Computed values

crystal; symmetry; system; lab value; theory; calculated E_gap [eV]
C10H8N6; P21; -; -; HISS; 5.16
CuGa2PS2; I-4m2; -; -; AM05; 0.49
Pb6CdSTe6; R3m; -; -; hybrid DFT (HSE06); 0.98
Ge5STe4; R-3m; -; -; hybrid DFT (HSE06); 0.43
CdZrF6; P-31c; -1% biaxial strain parallel to (0001); -; CAM-B3LYP; 11.32
Ba4YSbS8; Cmmm; -; -; GW (G0W0@HSE06); 2.02
C8H8N2O2; C2/c; -; -; HISS; 3.90
In4AlP4Sb; R3m; +1% uniaxial strain along [0001], other dimensions held; -; DFT (r2SCAN); 0.00
LaCrC2; Amm2; spiral magnetic structure, 120° turn angle; -; DFT (PBEsol); 0.00
ordered NbW0.5Mo0.5Se4; Pmm2; -; -; r2SCAN+D3(BJ); 0.00
SrAg2Hg6; Immm; on the lattice of SrMg2Hg6; -; hybrid DFT (HSE06); 0.00
LiAgAuTaTe4; P222; -; -; hybrid DFT (HSE06); 1.47
YAl3O6; R-3; -; -; HSE12s; 7.41
Ga4AlInN6; R3; -; -; DFT (PBEsol); 1.73
cubic perovskite KNbO3; -; +0.5% axial strain in the [001] direction; -; DFT (r2SCAN); 1.92
ordered Cs2GeCl2I0.5Br1.5; Amm2; -; -; DD-RSH-CAM; 2.99
Mo2Al3; I4/mmm; +1.2% biaxial strain parallel to (001); -; hybrid DFT (HSE06); 0.00
Ba2BiSbO6; R-3; -1% biaxial strain parallel to (0001); -; QSGW; 3.80
MgCd5S6; C222; -; -; BEEF-vdW; 1.44
CdCuZn2O4; P2/m; at p = 12 GPa; -; SOGGA; 0.00
HfMoSi3C5; P3m1; -; -; hybrid DFT (HSE06); 0.00
Bi2TeO6; Aea2; +1.5% (001) biaxial strain, out-of-plane dimension fixed; -; hybrid DFT (HSE06); 2.62
CuSn2; Fm-3m; in the IrSn2 lattice; -; HSE12s; 0.00
Cs3TaO4; Imm2; -; -; hybrid DFT (HSE06); 4.69
Sn2Sb2Te3S2; Cm; -; -; hybrid DFT (HSE06); 0.28
In7Pb5; Pmm2; +0.75% biaxial strain parallel to (001); -; HISS; 0.00
MoP2; P6/mmm; -; MoP2 (orthorhombic Cmc21): band gap 0 eV (metallic, no gap); hybrid DFT (HSE06); 0.00
PbH4; C2/c; -; -; r2SCAN+rVV10; 4.11
Ni2AuSn4; R-3m; -; -; TASK; 0.00
ordered AlP0.625As0.375; Amm2; -; -; hybrid DFT (HSE06); 2.06
YTaGe; P4/nmm; -; -; HISS; 0.00
Ir6GaAl5; Cmmm; in the Co6GaAl5 lattice; -; hybrid DFT (HSE06); 0.00